DFT results

## O3-NaCoO2
r2SCAN+U results
volume: 9 Å³/atom

## Cd1 O6 Pt1 Sr3 (R-3c, no. 167)
r2SCAN results
volume: 14 Å³/atom
experimental value: volume = 14.14 Å³/atom (293 K, diffraction)